When TlPF6 (R-3m) (+1.6% biaxial strain in the (0001) plane) is calculated with DFT (r2SCAN) (remark: doubtful: two programs disagree under PBEsol), the volume per atom is 15.1 Å³/atom. In experiments on unstrained TlPF6 (Pa-3), the volume is 15.64 Å³/atom (diffraction).

When BaTeWO6 (No. 143) is calculated with MS0, the volume per atom is 16.6 Å³/atom.

When AgGaTe2 (No. 122) (-1.5% biaxial strain parallel to (110)) is calculated with PET-OMat-S (machine-learned potential), the volume per atom is 31.2 Å³/atom. When unstrained AgGaTe2 (I-42d) is measured, the volume is 29.51 Å³/atom (diffraction).

We ran rVV10 on WZrS2Se2 (No. 156) and found that its volume per atom is 22.0 Å³/atom.

When anti-ReO3 Cu3N is calculated with DFT (PBEsol), the volume per atom is 13.3 Å³/atom. When it is measured, the volume is 13.87 Å³/atom (diffraction).

When Be2PAt (No. 122) is calculated with DFT (PBEsol), the volume per atom is 20.3 Å³/atom.

We ran PET-MAD-S 1.6 (machine-learned potential) on TlHCl (No. 139) and found that its volume per atom is 27.6 Å³/atom.

We ran DFT (PBEsol) on Ti4MoWC4 (Pm) (+1.5% biaxial strain in the (001) plane) and found that its volume per atom is 11.6 Å³/atom.

We ran DFT (r2SCAN) on SbGaS3 (R3c) and found that its volume per atom is 22.6 Å³/atom.

We ran DFT (PBEsol) on KNaS2O5 (No. 11) and found that its volume per atom is 18.1 Å³/atom.

When SrCuSn (P4/nmm) is calculated with r²SCAN+SOC, the volume per atom is 25.9 Å³/atom.

We ran MACE-MPA-0 (machine-learned potential) on TiRu2RhAl2 (No. 65) (uniaxial strain ∥ [010]: +2.4%) and found that its volume per atom is 14.1 Å³/atom.

When CdInAsS (R3m) is calculated with AM05, the volume per atom is 26.8 Å³/atom.

When Hf2GeN4 (No. 122) (uniaxial strain ∥ [001]: -1.2%) is calculated with DFT-LDA, the volume per atom is 12.2 Å³/atom.

We ran DFT (r2SCAN) on HfTiSi (No. 189) and found that its volume per atom is 17.1 Å³/atom.

When Ta2NbW5 (No. 115) is calculated with SevenNet-l3i5 (machine-learned potential), the volume per atom is 16.8 Å³/atom.

When NaLiNi2O4 (No. 2) is calculated with BEEF-vdW, the volume per atom is 9.7 Å³/atom.

When Ti2CSi MAX phase is calculated with SCAN, the volume per atom is 12.8 Å³/atom.

We ran r²SCAN-L on InGaAl2P4 (No. 82) and found that its volume per atom is 21.5 Å³/atom.

We ran PBEsol0+SOC on Ba4SbI2Cl3 (No. 8) and found that its volume per atom is 42.5 Å³/atom.

When Rb3K3Hg3Te2Se (No. 44) is calculated with BEEF-vdW, the volume per atom is 39.6 Å³/atom.

We ran SevenNet-l3i5 (machine-learned potential) on Ta3Ni (Pm-3n) and found that its volume per atom is 16.7 Å³/atom.

We ran DFT (r2SCAN) on In2Ga2As3Sb (No. 156) (+1% biaxial strain parallel to (0001)) and found that its volume per atom is 27.6 Å³/atom.

When Zr4AgAl3 (Pmmm) is calculated with TPSS, the volume per atom is 19.2 Å³/atom.

When Zn2Al (P-3m1) is calculated with DFT-LDA, the volume per atom is 14.4 Å³/atom.

When LiZrRuP (F-43m) is calculated with SevenNet-0+D3(BJ) (machine-learned potential), the volume per atom is 14.3 Å³/atom.

When CdZnTe2 (R3m) is calculated with MACE-MPA-0 (machine-learned potential), the volume per atom is 33.2 Å³/atom.

We ran OFR2 on Sr4SeS3 (No. 221) and found that its volume per atom is 27.5 Å³/atom.

When Nb3Co2Al3 (P-62m) is calculated with DFT (r2SCAN), the volume per atom is 15.4 Å³/atom.

When Ga4N3P (No. 8) is calculated with hybrid DFT (HSE06), the volume per atom is 13.4 Å³/atom.

When Nb6C2N (No. 149) is calculated with DFT-LDA, the volume per atom is 13.4 Å³/atom.

When Ge4TeSSe6 (No. 156) is calculated with rVV10, the volume per atom is 24.0 Å³/atom.